First-principles data

formula & symmetry & system & functional & result & observed \\
\hline
Y5ScSb6 & C2/m & Sn substituting for Sb (site 2 of 2), 1 in 18 & r2SCAN meta-GGA & lattice parameter along the a axis 7.544 angstrom; b-axis length 13.07 angstrom; lattice constant c 7.544 angstrom; ⟨d$_{NN}$⟩ (dopant site, 6-fold coordination) 3.068 angstrom; change in average atomic volume 0.073 % & - \\
Sr$_{3}$MnN$_{3}$ & P6$_{3}$/m, hexagonal & sulfur dopant on a nitrogen site, 1/12 substitution & r2SCAN meta-GGA & lattice parameter along the a axis 7.761 angstrom; lattice constant c 5.346 angstrom; mean separation between the doped site and its nearest neighbour (NN) 2.161 angstrom; change in average atomic volume 4.398 % & - \\
PbC4O4 & I41/amd & - & HSE06 hybrid DFT & lattice parameter along the a axis 7.406 angstrom; lattice constant c 10.36 angstrom & a = 7.284, c = 10.325 Å (SrADC type, tetragonal, 300 K, X-ray diffraction) \\
TiS$_{2}$ & I4$_{1}$/amd, tetragonal & carbon dopant on a sulfur site, 1/16 substitution & DFT (PBEsol) & lattice parameter along the a axis 6.718 angstrom; lattice constant c 9.709 angstrom; ⟨d$_{NN}$⟩ (dopant site, 3-fold coordination) 1.959 angstrom; change in average atomic volume -1.498 % & - \\